Calculated properties

Hf2GeN (P6_3/mmc), +2.4% biaxial strain parallel to (0001) | r2SCAN-L | volume: 16 Å³ per atom
TiAuGa2 (P4/mmm) | PBEsol | volume: 16 Å³ per atom
Ta4InC2P (P-6m2) | MACE-MPA-0 (machine-learned potential) | volume: 15 Å³ per atom
InAl4P5 (R3m) | MS0 | volume: 22 Å³ per atom
CaMgS2 (P4/mmm) | PBEsol+SOC | volume: 20 Å³ per atom
ordered Sn0.25Si0.75 (Imm2), -0.8% strain applied along the [001] axis | HSE06 | volume: 23 Å³ per atom
cubic caesium calcium bromide, +1% strain applied along the [001] axis | PBEsol | volume: 36 Å³ per atom
NiPdSn (I4/mmm) | r2SCAN+rVV10 | volume: 16 Å³ per atom
TiSiC2 (P63mc), -1.5% biaxial strain in the (10-10) plane | rMS-RPBEl | volume: 12 Å³ per atom
BaPdTe (F-43m) | PBEsol | volume: 29 Å³ per atom
LiSrSb (P4/nmm) | r2SCAN+SOC | volume: 28 Å³ per atom [lab value: LiSrSb (Pnma): volume = 27.29 Å³/atom (diffraction)]
Sc3Pd (Immm) | r2SCAN | volume: 21 Å³ per atom